Calculated properties

DFT (LDA) gives MoGeSi (space group I4mm) (+3% biaxial strain in the (001) plane) (remark: doubtful) a D(E) averaged from about 0.2 eV below to about 0.2 eV above EF of 0.111 states/eV per atom.
TPSS gives Ir1 Pt1 W2 (space group No. 25) (+3% uniaxial strain parallel to [010]) a volume per atom of 15.3 Å³/atom.
DFT (PBE) gives O5 Pb2 S1 (space group No. 12) (-1% uniaxial strain parallel to [010]) a volume per atom of 16.5 Å³/atom. In experiments on unstrained O5 Pb2 S1 (C2/m), the volume is 15.39 Å³/atom (diffraction).
DFT (PBEsol) predicts that C2 Ta1 Ti1 (space group No. 123) (remark: without LO-TO splitting) has a highest-frequency Γ mode without LO–TO splitting of 641 1/cm.